[PBE0@PBE] NbS2Cl2 [C2/m], sheet, 1 layer: theoretical electronic band gap = 3.28 eV; vs experimental value: bulk NbS2Cl2 (C2/m): band gap 1.89 eV (single crystal, 298 K, indirect, optical absorption)
[PBE] Hf3ZrSn4Se16, sheet: theoretical electronic band gap = 0.00 eV
[PBE+D3(BJ)] NbSnS2Se2 [Cm], sheet, 2 layers: theoretical electronic band gap = 0.00 eV
[LDA] Bi2Te3-type indium sesquitelluride, sheet, 1 layer: theoretical electronic band gap = 0.00 eV; vs experimental value: bulk In2Te3 (α, F-43m): band gap 1.1 eV (298 K)
[HSE06@PBE] AlGa3As4 [Cm]: theoretical electronic band gap = 1.49 eV; vs experimental value: Ga0.75Al0.25As (alloy, F-43m): band gap 1.81 eV (film, 300 K, direct, reflectivity)
[HSE06@PBE] AlBN2, (11-20) film, about 7 Å thick, with Sb for the outermost N: theoretical electronic band gap = 1.84 eV
[LDA] ordered Hf0.5Ti0.5Ge(010) surface [Amm2], 5.6 Å film: theoretical electronic band gap = 0.00 eV
[HSE06] Na2Au2TeSe(010) surface [Amm2], 9.3 Å film: theoretical electronic band gap = 2.85 eV
[PBEsol] InGaAlAs3 [Imm2], (100) surface, 4.1 Å film: theoretical electronic band gap = 1.42 eV
[LDA] MoPb2(0001) surface [P6222], 12.6 Å film: theoretical electronic band gap = 0.00 eV
[r2SCAN] LaBiOSe2(101) surface [P4/nmm], 7.9 Å film: theoretical electronic band gap = 0.27 eV
[r2SCAN] TiCrSb2(11-20) surface [P-3m1], 4.0 Å film: theoretical electronic band gap = 0.00 eV
[LDA] MgCuAl2 [Cmcm], (001) surface, 14.1 Å film: theoretical electronic band gap = 0.00 eV
[HSE06] trigonal tellurium(0001) surface [P3221], 4.0 Å film: theoretical electronic band gap = 0.00 eV; vs experimental value: bulk Te (P3221): band gap 0.33 eV
[PBE0] K2Ag4S3 [C2/m]: theoretical electronic band gap = 1.56 eV
[LDA] TiSSe [P3m1], sheet, 5 layers: theoretical electronic band gap = 0.00 eV
[HSE06@PBE] Janus SnSSe [P3m1], sheet, 2 layers: theoretical electronic band gap = 1.45 eV; vs experimental value: SnSSe (alloy, P-3m1): band gap 1.59 eV (nanostructure, diffuse reflectance)
[LDA (VWN)] rutile titanium(IV) oxide: theoretical electronic band gap = 1.80 eV; vs experimental value: band gap 3.0 eV (rutile, bulk)
[HSE06@PBE] ordered Ge0.25Si0.75O2 [P2/m]: theoretical electronic band gap = 5.92 eV
[PBEsol+D3(BJ)] ordered Cd0.5Zn0.5S(11-20) surface [P3m1], 5.9 Å film: theoretical electronic band gap = 2.53 eV
[LDA] LaTeF(100) surface [P4/nmm], 10.6 Å film: theoretical electronic band gap = 1.15 eV
[B3LYP] GeTiO4 [P312]: theoretical electronic band gap = 5.94 eV
[HSE06] ordered Hf0.5Ti0.5S2 [P2/m], sheet, 1 layer: theoretical electronic band gap = 1.12 eV
[r2SCAN] Cd3SeTe2(010) surface [Imm2], 13.5 Å film: theoretical electronic band gap = 1.51 eV
[PBEsol] thortveitite-type Cd2As2O7 [C2/m], (110) surface, 5.6 Å film: theoretical electronic band gap = 1.86 eV
[PBEsol] BiSbSeTe2, sheet: theoretical electronic band gap = 0.77 eV
[PBE] silicon(IV) oxide(010) surface [Pna21], 14.1 Å film: theoretical electronic band gap = 3.83 eV; vs experimental value: bulk SiO2 (amorphous, fused silica): band gap 9.0 eV (298 K)
[PBEsol] sodium monosulfide [Pnma]: theoretical electronic band gap = 2.16 eV
[PW91] Ti2CrN3 [Immm]: theoretical electronic band gap = 0.00 eV
[vdW-DF-cx] orthorhombic nickel monosilicide(001) surface [Pnma], 11.1 Å film: theoretical electronic band gap = 0.00 eV; vs experimental value: bulk NiSi (Pnma): band gap 0 eV (metallic, no gap)
[LDA (VWN)] TaN [I41md]: theoretical electronic band gap = 0.53 eV; vs experimental value: TaN (ε, hexagonal, P-62m): band gap 0 eV (a metal, no gap)
[PBEsol] alpha-Sn [Fd-3m], (110) surface, 4.6 Å film, hydrogen-capped: theoretical electronic band gap = 1.33 eV; vs experimental value: bulk Sn (Fd-3m): band gap 0 eV (at an unstated temperature)